First-principles data

TPSS gives hexagonal TiZn₂ [P6₃/mmc] (on the lattice of MgZn2) (remark: doubtful) a mean density of states in a window of roughly ±0.4 eV centred on E_F of 1.159 states/eV per atom. DFT-PBEsol gives orthorhombic Zr₂W [Cmmm] a calculated band gap of 0.0 eV. DFT-PBEsol predicts that Mn2CuAl [Pmmm] (+1.5% shear strain between [010] and [100]) has a calculated band gap of 0.0 eV. DFT-PBE gives orthorhombic CaFe₂Ni₃As₃ [Cmcm] an enthalpy of formation of -0.4 eV atom⁻¹. DFT-r2SCAN gives monoclinic GeSi₃O₈ [C2] (+2% biaxial strain in the (001) plane, other dimensions held) an electron effective mass of 0.59 m0. When Tc (A3, P63/mmc) is measured, the Debye temperature is 411 K. When Tc (hcp, P63/mmc) is measured, the longitudinal speed of sound is 6220 m/s (polycrystal, 298 K) and the transverse speed of sound is 3.27 km/s (polycrystal, 298 K). MACE-MPA-0 (machine-learned potential) predicts that cubic technetium [Fm3̄m] has a polycrystalline longitudinal sound velocity of 5.847 km s⁻¹, a polycrystalline transverse sound velocity of 2.704 km s⁻¹ and an elastic-constant Debye temperature T_D of 370.3 K. Stillinger-Weber (force field) gives wurtzite mercuric sulfide [P6₃mc] (-3.6% uniaxial strain along [11-20], other dimensions held) a lowest ω_opt(Γ) (< 0 if imaginary) of 53.83 cm^-1. MEAM (force field) gives V2Ni [Fm-3m] (at 6 GPa) an average volume per atom of 15 Å³/atom. As measured, unstrained YOCl (P4/nmm) has a volume of 16.75 Å³/atom (diffraction). MACE-MPA-0 (machine-learned potential) gives tetragonal yttrium oxychloride [P4/nmm] (+3% biaxial strain in the (001) plane) an average volume per atom of 17 Å³/atom. DFT-r2SCAN predicts that cubic LiIr₂Sn [Fm3̄m] has an enthalpy of formation of -0.3 eV atom⁻¹. DFT-PBEsol gives NaAlSiO4 [P63] (remark: doubtful) a reciprocal of the direction-averaged inverse hole effective mass of 1.978 m0. PBEsol+D3(BJ) predicts that trigonal CdPbTe₂ [P3m1] has an enthalpy of formation of -0.1 eV atom⁻¹. r2SCAN+rVV10 gives monoclinic Ge₄Se₃Te [Pm] a reciprocal of the direction-averaged inverse hole effective mass of 0.361 m0. AM05 predicts that orthorhombic SnGeSi₂O₈ [Pmmm] (+0.5% uniaxial strain along [010]) has a reciprocal of the direction-averaged inverse hole effective mass of 1.339 m0. PW91 gives tetragonal Sr₂RuNbO₆ [P4/mmm] (-2% uniaxial strain along [110]) a net spin moment of 0.1 Bohr magnetons per atom. DFT-PBEsol gives trigonal Zr₂WMo₃N₆ [P3m1] (+2% biaxial strain in the (11-20) plane, other dimensions held) a mean density of states in a window of roughly ±0.4 eV centred on E_F of 0.390 states/eV per atom, a ΔE vs. the undeformed cell of 20.40 meV atom⁻¹ and an average in-plane stress (tensile positive) of 15.22 GPa. DFT-PBEsol gives Ti2CN [Cmmm] a calculated band gap of 0.0 eV. DFT-r2SCAN predicts that FeSi-type ruthenium monosilicide [P2₁3] has a Poisson's ratio (Hill) of 0.283, a polycrystalline longitudinal sound velocity of 6.726 km s⁻¹, a polycrystalline transverse sound velocity of 3.698 km s⁻¹ and an elastic-constant Debye temperature T_D of 521.3 K. In experiments on unstrained GaPO4 (P3121), a = 4.903, c = 11.051 Å (291 K, powder X-ray diffraction). In experiments on unstrained GaPO4 (α-quartz homeotype, P3121), the density is 3.57 g/cm³ (single crystal, 298 K). DFT (LDA) gives α-GaPO4 [P3121] (+1.2% biaxial strain in the (0001) plane) a unit cell dimension a of 4.889 angstrom, a c of 10.90 angstrom, a density ρ of 3.635 g cm⁻³, a nearest-neighbor distance averaged over all atoms of 1.580 angstrom, a minimum first-shell distance around Ga of 1.806 angstrom and a maximum first-shell Ga–neighbour separation r_max of 1.818 angstrom. Measurements on MgZnO2 (alloy, P63mc) find a band gap of 4.5 eV (film). PBE0@PBE predicts that rhombohedral MgZnO₂ [R3m] (+1% biaxial strain in the (10-10) plane) has a calculated band gap of 4.0 eV. vdW-DF gives Zn2HgS2Se [P3m1] an enthalpy of formation of -0.7 eV atom⁻¹. DFT-r2SCAN predicts that orthorhombic MgZn₃O₄ [Amm2] (-2.4% uniaxial strain along [010]) has a maximum first-shell O–neighbour separation r_max of 1.981 angstrom and an average strain perpendicular to the loading direction of 0.864 %. PET-MAD-S 1.6 (machine-learned potential) predicts that tetragonal Na₂Au₂TeSe [P4mm] has an average volume per atom of 24 Å³/atom. DFT-PBE gives monoclinic Ba₃Cd₂As₄ [C2/m] (-1.2% uniaxial strain along [010]) a maximum first-shell Cd–neighbour separation r_max of 2.870 angstrom and an average strain perpendicular to the loading direction of 0.360 %.